DFT results

1. CdPbSe2 (P-6m2, no. 187): PBE+D3 (remark: doubtful: it includes the strain energy of another functional's geometry) formation energy -0.32 eV per atom
2. In2Zr3Sr3C2 (P-4m2, no. 115): LDA (remark: doubtful: it includes the strain energy of another functional's geometry) formation energy -0.07 eV per atom
3. ZnCu2Ni (P4/mmm, no. 123): PBE formation energy -0.12 eV per atom
4. Co2BaSi2O8 (P1, no. 1): PBE+U formation energy -2.53 eV per atom
5. InGaBP3 (P3m1): RPBE formation energy -0.02 eV per atom
6. AlScLa2O6 (C2/m, no. 12): r2SCAN formation energy -3.77 eV per atom
7. Al3Ga5Sb3As5 (P3m1, no. 156): LDA formation energy -0.23 eV per atom
8. HfSnTi2O8 (P2): PBEsol formation energy -2.90 eV per atom
9. Sn3CoLi10O12 (C2, no. 5): PBE+U formation energy -2.10 eV per atom
10. RuTiSr2O6 (P4/mcc, no. 124): PBEsol (remark: doubtful: it includes the strain energy of another functional's geometry) formation energy -2.58 eV per atom
11. Ni2Pd3CoFe2 (Pmmm, no. 47): MACE-MPA-0 (machine-learned potential) formation energy -0.04 eV per atom
12. Cd3ZnO4 (P1): r2SCAN (remark: doubtful: it includes the strain energy of another functional's geometry) formation energy -1.28 eV per atom
13. tantalum diselenide (TaSe2) (R-3m, no. 166): LDA formation energy -0.82 eV per atom
14. Co3IrSi4 (R3, no. 146): PBEsol formation energy -0.67 eV per atom
15. cubic PTO (Pm-3m, no. 221), optimization started from an orthorhombic Pmmm cell: LDA (remark: doubtful: it includes the strain energy of another functional's geometry) formation energy -2.61 eV per atom; vs experiment: PbTiO3 (P4mm): formation enthalpy -1194 kJ/mol (298 K, Kubaschewski's thermochemical tables)
16. Zn4CdSe5 (I-4m2, no. 119): PBEsol formation energy -0.64 eV per atom
17. Sn3Si (R3m, no. 160): r2SCAN formation energy 0.12 eV per atom
18. GaInSc2O6 (P-6m2, no. 187): PBE formation energy -2.53 eV per atom
19. Mg2SiGeO6 (R3, no. 146): PBE formation energy -2.39 eV per atom
20. AlSc4YN6 (P4mm, no. 99): PBEsol formation energy -1.81 eV per atom
21. ZnMgO2 (Pm, no. 6): SevenNet-l3i5 (machine-learned potential) formation energy -2.02 eV per atom
22. Al2GaInO6 (Cm, no. 8): PBEsol formation energy -2.41 eV per atom
23. GaRu3 (P63/mmc, no. 194): PBE formation energy 0.07 eV per atom
24. MgAl2NbO6 (R32): r2SCAN formation energy -2.85 eV per atom
25. sudburyite (palladium antimonide) (P63/mmc, no. 194), starting from the P63/mmc structure: SCAN (remark: doubtful: it includes the strain energy of another functional's geometry) formation energy -0.48 eV per atom
26. ZnNiLaSi (Cmmm, no. 65): PBE formation energy -0.58 eV per atom
27. SnGeTe2 (P4/mmm, no. 123): MACE-MPA-0 (machine-learned potential) formation energy -0.18 eV per atom
28. K2CdSe2O6 (R-3m): LDA formation energy -1.55 eV per atom
29. Ta2LiNaO6 (Cmmm, no. 65): PW91 (remark: doubtful: it includes the strain energy of another functional's geometry) formation energy -2.67 eV per atom
30. Al4NPAs2 (R3m, no. 160): PET-OMAD-S (machine-learned potential) formation energy -0.44 eV per atom
31. Ti2CaBaO6 (Pmm2, no. 25): SevenNet-l3i5 (machine-learned potential) formation energy -3.08 eV per atom
32. In4NPAs2 (Cm, no. 8): LDA (remark: doubtful: it includes the strain energy of another functional's geometry) formation energy -0.06 eV per atom